DFT results

Compound  Symmetry  System  Method  Remark  Result  expt.
Hf2WCr3  R-3m  -  mBEEF  doubtful: it includes the strain energy of another functional's geometry  formation energy 0.08 eV per atom  -
Y₂NbIr₄Si₃  P-4m2  Al_Si center (5-fold site), 1 in 12  DFT-PBEsol  -  mean density of states in a window of roughly ±0.4 eV centred on EF 0.562 states/eV per atom  -
Sn4PtS9Se  P3m1  neutral Sn-on-S antisite (site 5 of 9), 45-atom cell, from the pure elements  optPBE-vdW  doubtful: it includes the strain energy of another functional's geometry  energy of formation 1.60 eV  -
InGa₂Al₃As₆  R3  -  rev-vdW-DF2  -  calculated widest gap in the density of states around EF 0.716 eV; calculated E_gap (HOMO-LUMO) 0.716 eV  -
K2CuIrH6  P-3m1  (11-20) surface, 8.4 Å film  HSEsol  -  E_vac − E_CBM 1.87 eV  -
La4Rh  I41/amd  Sr substituting for La, 1 in 24  DFT-r2SCAN  -  energy of substitution 0.43 eV  -
Y₄AgAl₃(110)  P4/mmm  10.0 Å film  DFT-r2SCAN  -  nearest-neighbor distance averaged over all atoms 3.050 Å; film thickness (nucleus to nucleus) 8.073 Å; shortest interatomic distance 2.965 Å  -
TaTe4  C2/c  -  DFT-PBEsol  -  a-axis lattice constant 9.204 Å; cell length b 9.221 Å; lattice parameter c 6.776 Å  -
Cs₄Sn₃PbBr₁₂  I4/m  -  MACE-MPA-0 (machine-learned potential)  -  shear modulus (VRH average) 7.87 GPa; VRH-averaged elastic modulus E 20.53 GPa; maximum phonon frequency at Γ (simulation cell) 162.6 cm-1; formation energy referenced to the P4/mbm phases of CsPbBr₃ and CsSnBr₃ 2.334 meV/atom; νH 0.304; polycrystalline P-wave velocity 2.592 km s⁻¹  -
ScAgSe₂(10-10)  P-3m1  16.7 Å film  MACE-MPA-0 (machine-learned potential)  -  E_surf 0.47 J/m2  -
HfTeSe4  P2/m  sheet, 4 layers  DFT (LDA)  -  ionisation energy 5.78 eV  -
Rh₃Co₅  P2/m  -  BEEF-vdW  doubtful: it includes the strain energy of another functional's geometry  formation energy 0.07 eV per atom  -
NbI₅  P2₁/c  Zr_Nb center, 12.5% Zr  r2SCAN+D3(BJ)  -  calculated widest gap in the density of states around EF 0.645 eV; calculated E_gap (HOMO-LUMO) 0.000 eV  undoped NbI5 (phase not stated): band gap = 1.0 eV
CaZr₂Ir₂  Fmmm  -  DFT-PBEsol  -  atomic volume 21.9 Å³/atom  -
KBiTe₂(11-20)  R-3m  6.8 Å film  DFT-PBEsol  -  E_surf 0.45 J/m2  -
Mg₃Y₂Sc  P4/mmm  -  DFT-r2SCAN  -  a-axis lattice constant 3.734 Å; lattice parameter c 11.28 Å; mass density 3.122 g/cm^3; nearest-neighbor distance averaged over all atoms 3.212 Å; shortest interatomic distance 3.142 Å  -
MoCu  P4/mmm  (110) surface, 7.2 Å film  DFT-HSE06  -  calculated bandgap energy 0.00 eV  -
YPdAs  -  (100) thin film, about 14 Å thick (on the ordered crystal's own axes)  vdW-DF3-opt2  -  work function Φ 2.92 eV  -
PtPdF₅  C2/c  Ir_Pt center, 1 in 4  DFT-PBEsol  -  spin polarization P close to the Fermi level -6.48 %; max. atomic spin moment ms 0.432 Bohr magnetons  -
SrPtGa  P-6m2  Hg_Ga center, 1 in 8  DFT-r2SCAN  doubtful  energy of substitution 0.54 eV  -
RbAuSe(100)  Cmcm  10.1 Å film  DFT-HSE06  -  E_surf 0.16 J/m2  -
Ag₂Cu₂In(10-11)  R-3m  5.0 Å film  DFT (LDA)  -  mean density of states in a window of roughly ±0.2 eV centred on EF 0.377 states/eV per atom  -
WSnS₂Se₂  -  Te_Se center (2-fold site) in a sheet, 8.33% Te  DFT-r2SCAN  -  geometric thickness (center to center of the outermost atoms) 3.455 Å; average nearest-neighbor distance at the 2-coordinate dopant site 2.770 Å; relative change in area per atom 0.792 %  -
Ag3Cu  -  (110) film, about 8 Å thick ({100} on the underlying cubic axes), with Cd for the outermost Ag  HSE12s  doubtful  mean density of states in a window of roughly ±0.2 eV centred on EF 0.222 states/eV per atom  -
HfZrTa₂Se₈  -  2D sheet  DFT-PBEsol  -  mean density of states in a window of roughly ±0.4 eV centred on EF 0.388 states/eV per atom  -
rock-salt SrS  Fm-3m  -  DFT-HSE06  -  calculated widest gap in the density of states around EF 3.464 eV; calculated E_gap (HOMO-LUMO) 3.464 eV  band gap = 4.1 eV
Bi₆Se₂S₄Te₃  Cm  -  MACE-MPA-0+D3(BJ) (machine-learned potential)  -  atomic volume 29.0 Å³/atom  -
Ba₆Ga₅O  R-3c  V_Ba× center, 24-atom cell, from the pure elements  MACE-MPA-0 (machine-learned potential)  -  energy of formation 1.14 eV  -
NbV2  P63/mmc  (10-10) surface, 8.7 Å film  HSE12s  -  calculated bandgap energy 0.00 eV  -
NbMoN  P3m1  -  DFT-PBEsol  -  atomic volume 12.7 Å³/atom  -
CrBr2  P42/mnm  -  DFT-PBEsol  doubtful: it relaxed to a cell whose proportions differ from the given one's by over 8%  magnetic moment per atom 1.33 Bohr magnetons per atom  -
Ba2CaRuO6  Fm-3m  (110) surface, 5.9 Å film  HISS  not the ground state; doubtful: this k-mesh is coarse for a metal  ionisation energy 5.95 eV  -